Al₅PAs₃Sb (R3m, no. 160) by PBEsol → calculated widest gap near the Fermi level 0.377 eV, calculated gap between filled and empty levels 0.377 eV
Cd₃Hg₂S₃Se₂ (R3m, no. 160), point defect Hg(Se)× (next to 4 Hg), 40-atom cell by r2SCAN+D3(BJ)-ATM → calculated widest gap near the Fermi level 0.711 eV
Ga₂AlP₂As (P3m1, no. 156) by PBE → calculated widest gap near the Fermi level 1.087 eV, calculated gap between filled and empty levels 1.087 eV
Sc₂InAlO₆ (R3, no. 146) by LAK → calculated widest gap near the Fermi level 4.298 eV, calculated gap between filled and empty levels 4.298 eV
KBe2BO3F2 (R32), H substituting for O, 1 in 12 by PBEsol → calculated widest gap near the Fermi level 4.980 eV, calculated gap between filled and empty levels 0.966 eV [measured: undoped KBe2BO3F2 (R32): optical gap 9.7 eV (7 K, lowest)]
Cd₂Zn₃O₅ (R3m, no. 160) by PBE0 → calculated widest gap near the Fermi level 1.892 eV, calculated gap between filled and empty levels 1.892 eV [measured: Cd0.4Zn0.6O (alloy, wurtzite, P63mc): optical gap 2.95 eV (direct, electrodeposited polycrystalline film, optical transmission)]
NbS₂Cl₂ (C2/m, no. 12) by HSE06@PBE → calculated widest gap near the Fermi level 2.126 eV, calculated gap between filled and empty levels 2.126 eV [measured: band gap 1.89 eV (single crystal, 298 K, indirect, optical absorption)]
InGa2AlO6 (R3), neutral In vacancy, 40-atom cell by PBE → calculated widest gap near the Fermi level 2.108 eV, calculated gap between filled and empty levels 0.049 eV
RbKSe3 (P1) by GLLB-SC → calculated widest gap near the Fermi level 1.552 eV, calculated gap between filled and empty levels 1.552 eV
Li₂O (R3̄m, no. 166), under +1.6% of biaxial strain in the (111) plane by B3LYP → calculated widest gap near the Fermi level 7.127 eV, calculated gap between filled and empty levels 7.127 eV [measured: unstrained Li2O (Fm-3m): band gap 8.0 eV]
CsAlO2 (Fd-3m), Cl substituting for O, 1 in 16 by AM05 → calculated widest gap near the Fermi level 4.022 eV, calculated gap between filled and empty levels 0.000 eV
LiBC (P63/mmc), Ag substituting for Li, 1 in 18 by mBJ → calculated widest gap near the Fermi level 1.385 eV, calculated gap between filled and empty levels 1.385 eV